DFT results

PET-MAD-S 1.6 (machine-learned potential) predicts that rutile-type osmium dioxide has a volume of 10.6 Å³/atom. Experimentally, it has a volume of 10.75 Å³/atom (diffraction).

PBE predicts that V<sub>4</sub>Fe<sub>2</sub>C in Fd-3m has a volume of 11.4 Å³/atom.

r²SCAN predicts that Si<sub>8</sub>C<sub>5</sub>Ge<sub>3</sub> in Pm (under an applied pressure of 10 GPa) has a volume of 12.6 Å³/atom.

PBEsol predicts that Ta<sub>3</sub>Co<sub>8</sub>Al in C2/m has a volume of 11.8 Å³/atom.

PBE predicts that PbGe2SiSe5 in Cm has a volume of 26.3 Å³/atom.

MACE-MPA-0 (machine-learned potential) gives YAu<sub>2</sub> in I4/mmm a volume of 21.5 Å³/atom.

PBE+D3(BJ) gives C in Fd-3m (-2% biaxial strain in the (001) plane) a volume of 5.4 Å³/atom. Experimentally, unstrained C (Fd-3m) has a volume of 5.67 Å³/atom (313 K, diffraction).

rev-vdW-DF2 predicts that CdSnSe<sub>2</sub> in P4mm has a volume of 27.2 Å³/atom.

PBEsol gives In<sub>6</sub>P<sub>3</sub>AsSb<sub>2</sub> in Pm a volume of 28.7 Å³/atom.

GFN1-xTB (tight binding) predicts that HfGeSi<sub>4</sub>N<sub>8</sub> in R3m (-3% biaxial strain parallel to (10-10)) has a volume of 9.2 Å³/atom.

MACE-MPA-0 (machine-learned potential) predicts that ZrTa<sub>3</sub>WC<sub>5</sub> in Cm has a volume of 11.4 Å³/atom.

PBEsol gives PtPd<sub>2</sub>NiGe<sub>4</sub> in Pm a volume of 15.3 Å³/atom.

rVV10 predicts that CdGe<sub>2</sub>SnO<sub>5</sub> in P3m1 has a volume of 15.1 Å³/atom.

revPBE+D3(BJ) predicts that anatase-type SnO2 in I41/amd has a volume of 13.9 Å³/atom. As measured, SnO2 (P42/mnm) has a volume of 11.91 Å³/atom (diffraction).

PET-OMat-S (machine-learned potential) predicts that Sn2SSe in R-3m has a volume of 26.4 Å³/atom.

PBE+D3(BJ) gives HgZnS2 in R3m (+3% biaxial strain in the (0001) plane) a volume of 23.3 Å³/atom.

r²SCAN predicts that CoNi<sub>4</sub>Si<sub>10</sub> in I4/m (-1% biaxial strain parallel to (001)) has a volume of 12.7 Å³/atom.

PBEsol gives ordered CuIn<sub>0.5</sub>Al<sub>0.5</sub>O<sub>2</sub> in C2/m (-1% biaxial strain parallel to (001)) a volume of 11.6 Å³/atom.

WC gives GaAl3N4 in P-43m a volume of 10.7 Å³/atom.

PBE+U gives cubic pyrochlore Gd<sub>2</sub>Pt<sub>2</sub>O<sub>7</sub> a volume of 12.7 Å³/atom.

PBEsol gives ordered NiGe<sub>0.25</sub>Si<sub>0.75</sub> in R3 (+3% biaxial strain parallel to (0001)) a volume of 11.8 Å³/atom.

PBEsol predicts that C40 chromium disilicide (-1.5% biaxial strain parallel to (0001)) has a volume of 11.4 Å³/atom. In experiments on unstrained CrSi2 (P6422), the volume is 12.02 Å³/atom (diffraction).

rigid-ion Morse (force field) gives tausonite (strontium titanium oxide) (+2.4% biaxial strain parallel to (110)) a volume of 12.5 Å³/atom. In experiments on unstrained SrTiO3 (Pm-3m), the volume is 11.91 Å³/atom (diffraction).

PBEsol predicts that ordered Hf<sub>0.5</sub>Zr<sub>0.5</sub>SnO<sub>4</sub> in P2 has a volume of 12.0 Å³/atom.